When GaInPSb in Pmm2, #25 is calculated with rev-vdW-DF2 (remark: without LO-TO splitting), the highest optical phonon frequency at Γ is 296 1/cm.

When a freestanding sheet of GaSe (+4% biaxial strain in its plane) is calculated with PBEsol (remark: without LO-TO splitting), the highest optical phonon frequency at Γ is 296 1/cm.

When tetragonal BiOI in P4/nmm is calculated with PBE+D3(BJ) (remark: without LO-TO splitting), the highest optical phonon frequency at Γ is 428 1/cm.

When InGaN2 in P3m1 is calculated with PET-OMat-S+D3(BJ) (machine-learned potential) (remark: without LO-TO splitting), the highest optical phonon frequency at Γ is 641 1/cm.

We ran SevenNet-0 (machine-learned potential) on LiTe2O6 in Fd-3m, #227 (remark: without LO-TO splitting) and found that its highest optical phonon frequency at Γ is 558 1/cm.

We ran PET-OMAD-S (machine-learned potential) on NbTe4 in P4/mcc, #124 (remark: without LO-TO splitting) and found that its highest optical phonon frequency at Γ is 227 1/cm.

When diamond cubic Sn is calculated with r²SCAN+D3(BJ) (remark: without LO-TO splitting), the highest optical phonon frequency at Γ is 194 1/cm. As measured, Sn (alpha (diamond cubic), Fd-3m) has a highest zone-centre phonon of 196.7 cm⁻¹ (film, 300 K, Raman mapping).

When willemite-II Si3N4 in I-43d, #220 is calculated with PBE (remark: without LO-TO splitting), the highest optical phonon frequency at Γ is 906 1/cm. In the lab, Si3N4 (P63/m) shows a highest zone-centre phonon of 1047 cm⁻¹ (Raman).

We ran PET-OMat-S (machine-learned potential) on Sn2PbSrSe6 in P4/mmm, #123 (remark: without LO-TO splitting) and found that its highest optical phonon frequency at Γ is 202 1/cm.

We ran PET-MAD-S 1.6+D3(BJ) (machine-learned potential) on Ga4Tl4SSe7 in Pm, #6 (remark: without LO-TO splitting) and found that its highest optical phonon frequency at Γ is 277 1/cm.

We ran LDA on Mg2Bi in I4/mmm (remark: without LO-TO splitting) and found that its highest optical phonon frequency at Γ is 216 1/cm.

When 2H-WSe2 in P63/mmc, #194 (+3% biaxial strain in the (0001) plane) is calculated with PBE+D3(BJ) (remark: without LO-TO splitting), the highest optical phonon frequency at Γ is 297 1/cm. When unstrained WSe2 (P63/mmc) is measured, the highest zone-centre phonon is 310 cm⁻¹ (resonant Raman scattering).